We ran r2SCAN on Y2NiRhAs2 (space group Pmmn) and found that its ρ_calc is 7.14 g/cm³, its cohesive energy E_c is 5.20 eV/atom and its D(E_F) is 0.334 per eV per atom.
When the (010) CdH2O4Sn surface (space group #8) is calculated with r2SCAN, the electron work function is 6.2 eV.
When AgAsCdS3 (space group #95) (ion: Mn2+) is calculated with a hybrid's calculation of manganese's light (HSE06 ΔSCF on r²SCAN+U's structure, scaled to measurement), the luminescence energy of divalent manganese is 1.46 eV.
We ran r²SCAN+U on elpasolite CrF6NaRb2 and found that its bulk modulus K is 49 GPa.